DFT results

[DFT (PBEsol)] D03 Fe3Ge: V/N = 11 Å3/atom [observed: Fe3Ge (P63/mmc): volume = 12.21 Å³/atom (diffraction)]
[vdW-DF-cx] monoclinic Au2 Bi1 La1 S4 in No. 10: electronic density of states near the Fermi level (within about 0.2 eV) = 0.072 states/eV per atom
[DFT (PBEsol)] monoclinic Ag3 O1 P1 S3 in No. 8: V/N = 20 Å3/atom
[DFT-LDA] orthorhombic O8 V1 W3 in No. 47 (remark: doubtful: it includes the strain energy of another functional's geometry): relative energy vs. Immm ordering = 23.71 meV/atom
[DFT (PBEsol)] rhombohedral Co3 Y1 in No. 166, +0.8% uniaxial strain along [0001]: V/N = 14 Å3/atom [observed: unstrained Co3 Y1 (R-3m): volume = 14.77 Å³/atom (diffraction)]
[B3PW91] SiNH6F in R3m, at 0.5 GPa: calculated energy gap = 7.1 eV
[DFT (r2SCAN)] tetragonal Cr1 Cu2 Ni5 in No. 139: V/N = 11 Å3/atom
[PET-OMAD-S+D3(BJ) (machine-learned potential)] hexagonal Cd1 S1 Se1 Zn1 in No. 186, -2% biaxial strain in the (10-10) plane: V/N = 22 Å3/atom